Calculated properties

Crystal; Space group; Case; Functional; Remark; Result; expt.
ZnAu2Pd9; #123; Pd-site Pt (PtPd) (site 2 of 4), 1 in 36; HSE; -; electronic density of states near the Fermi level (within about 0.4 eV) 0.714 states/eV per atom; -
AuNb2; -; (100) thin film, about 8 Å thick, with W for the outermost Nb; r²SCAN; doubtful: the average over energy may be far from the value at the Fermi level itself, and can even change the other way; electronic density of states near the Fermi level (within about 0.2 eV) 0.754 states/eV per atom; -
double perovskite OsFeCa2O6; -; -; HSE; -; "calculated largest gap near EF 1.125 eV; calculated energy separation between the highest filled and lowest empty states 1.125 eV; maximum site-projected spin moment 4.130 Bohr magnetons"; band gap = 1.2 eV
PbTe2; I4/mcm; P substituting for Te, 1 in 16; HSE; doubtful: it includes the strain energy of another functional's geometry; substitution energy E_sub 1.10 eV; -
GaLaOS2; #57; O-site As (AsO), 1 in 8; r²SCAN+D3(BJ); -; "net magnetic moment of the simulation cell (spin only) 1 Bohr magnetons; maximum site-projected spin moment 0.302 Bohr magnetons"; -
B5N3PAs; #44; P-site Si (SiP), 1 in 5; HSE; doubtful: the k-mesh, or the interpolation on it, may be too coarse; calculated largest gap near EF 0.673 eV; -
Mo3Ta3Hf2C8; #1; neutral Mo on the Ta site (MoTa) (site 2 of 3), 32-atom cell; LDA; doubtful: the cells may differ in a second way, such as a distortion that only some of them made, so their differences needn't come from the stated change; electronic density of states near the Fermi level (within about 0.4 eV) 0.309 states/eV per atom; -
In2CuPd3(110) surface; #123; 9.2 Å film; HSE; -; vacuum work function 4.58 eV; -